First-principles data

Within r2SCAN, elpasolite-type K₂NaGaF₆ in No. 225 is found to have a G-modulus of 31.1 GPa, a Young's modulus of elasticity of 78.0 GPa, a Poisson's ratio of 0.25, a density ρ of 3.42 g/cc, a bulk modulus (K) of 52.7 GPa and a universal anisotropy of 0.21. Experiment gives it a bulk modulus of 51.3 GPa.
Within r2SCAN+rVV10, C24H16Cd2N18 in P-1 is found to have a 4d orbital population per Cd atom (occupied states) of 10, an occupied Cd 4d band center relative to the valence band maximum of -6.78 eV, a 2p orbital population per C atom (occupied states) of 2.7, an occupied C 2p band center relative to the valence band maximum of -5.56 eV, a 2p orbital population per N atom (occupied states) of 3.4 and an occupied N 2p band center relative to the valence band maximum of -4.30 eV.
C15 LuRh₂ was studied in r2SCAN, where its volume per atom equals 17 A^3/atom. Measurements on it find a volume of 16.99 Å³/atom (diffraction).
monoclinic Rb₂KInCl₄ (rubidium potassium indium chloride) in No. 10 was studied in r2SCAN+rVV10, where its 5p orbital population per In atom (occupied states) equals 0.8, its 3p orbital population per Cl atom (occupied states) equals 5.7 and its occupied Cl 3p band center relative to the valence band maximum equals -2.25 eV.
AmPd2Au3 in P6/mmm was studied in r2SCAN, where its magnetic moment equals 0.0 μ_B/atom.
Within r2SCAN, hexagonal intermetallic BaZnIn in No. 187 is found to have a volume per atom of 31 A^3/atom.
Within r2SCAN+U, rhombohedral Cs₃La₃PuO₈ (cesium lanthanum plutonium oxide) in No. 166 is found to have an absolute local spin moment on Pu including SOC of 3.40 Bohr magnetons and a total spin moment M_spin with spin–orbit coupling (SOC) of 3.85 μB per formula unit.
orthorhombic FrRbS₂ (francium rubidium sulfide) in No. 44 was studied in r2SCAN+rVV10, where its b-axis electron effective mass equals 0.59 mₑ, its electron effective mass along a equals 0.62 mₑ and its electron m* (∥ c) equals 0.66 mₑ.
Within r2SCAN, SrRhAl9 in P63/mmc is found to have a 4d orbital population per Rh atom (occupied states) of 8.5, a rhodium 4d band centre (filled states only, Fermi level at zero) of -3.78 eV, a 3p orbital population per Al atom (occupied states) of 2.2 and an aluminum 3p band centre (filled states only, Fermi level at zero) of -3.68 eV.
Within r2SCAN+rVV10, orthorhombic C₉H₅F₃Hg in No. 19 is found to have a closest C–H contact distance of 1.08 Å, a dNN(C–C) of 1.21 Å, a closest C–F contact distance of 1.35 Å and a closest Hg–C contact distance of 2.05 Å.
Within r2SCAN, hexagonal intermetallic Ca₂MgAg₃ in No. 194 is found to have a CIELAB lightness L* of 92, a CIE 1976 a* coordinate of 1, a b* of 4 and a chroma in the CIE L*a*b* colour space of 4.
Mg5Ta3N8 in R-3m was studied in r2SCAN, where its real part of the dielectric function at 633 nm equals 5.8 and its ε2 at 633 nm equals 0.78.
Within r2SCAN, orthorhombic Ca₂UH₈ (calcium uranium hydride) in No. 71 is found to have a max. atomic-sphere spin moment ms of 1.60 Bohr magnetons.
The 99Ru Mössbauer spectrum of Y5Ru4Pt in P4/mmm was studied in r2SCAN, where its site-averaged isomer shift δIS (rel. to Ru metal) equals -0.20 mm/s.
Within r2SCAN, orthorhombic NiAl₂Si₂ (nickel aluminum silicide) in No. 71 is found to have a mean atoms-in-molecules (AIM) charge on Ni of -1.86 e, a mean atoms-in-molecules (AIM) charge on Al of 1.83 e and a mean atoms-in-molecules (AIM) charge on Si of -0.90 e.
Within r2SCAN, KBiF6 in P42/mcm is found to have an energy separation ΔE to the next valence band of 0.00 eV.
Within r2SCAN, tetragonal intermetallic Y₂RuIr in No. 123 is found to have a mean atoms-in-molecules (AIM) charge on Y of 1.60 e, a mean atoms-in-molecules (AIM) charge on Ru of -1.48 e and a mean atoms-in-molecules (AIM) charge on Ir of -1.72 e.
rhombohedral ZnNiFe₄O₈ (zinc nickel iron oxide) in No. 160 was studied in r2SCAN+U, where its ΔHf equals -1.6 eV/atom.
Within r2SCAN, tetragonal intermetallic CaV₂Ir₂ in No. 139 is found to have a G-modulus of 55.8 GPa, a Young's modulus of elasticity of 149 GPa, a Poisson's ratio of 0.33, a density ρ of 9.61 g/cc, a bulk modulus (K) of 147 GPa and a universal anisotropy of 0.01.
Nb3Fe2 in P4/mmm was studied in r2SCAN, where its ΔHf equals 0.1 eV/atom.
Within r2SCAN, orthorhombic intermetallic VNi in No. 51 is found to have an ε2^inter(0.5 eV) of 78, an ε2^inter(0.75 eV) of 51, an ε2^inter(1 eV) of 37, an ε2^inter(1.25 eV) of 42, an ε2^inter(1.5 eV) of 37 and an ε2^inter(2 eV) of 32.
monoclinic C₄H₉ClO₂S in No. 14 was studied in r2SCAN+rVV10, where its Cl quadrupolar coupling constant CQ (absolute value) equals 7.33 MHz and its highest nuclear quadrupole resonance frequency of chlorine equals 3.72 MHz.
Within r2SCAN+U, orthorhombic Mg₂VO₃ (magnesium vanadium oxide) in No. 71 is found to have a hole effective mass along [100] of 5.5 mₑ, a hole effective mass along b of 6.7 mₑ and a c-axis hole effective mass of 13 mₑ.
Zr2CrB6 in P6/mmm was studied in r2SCAN, where its CIELAB lightness L* equals 74, its CIE 1976 a* coordinate equals -2, its b* equals 0.00 and its chroma in the CIE L*a*b* colour space equals 2.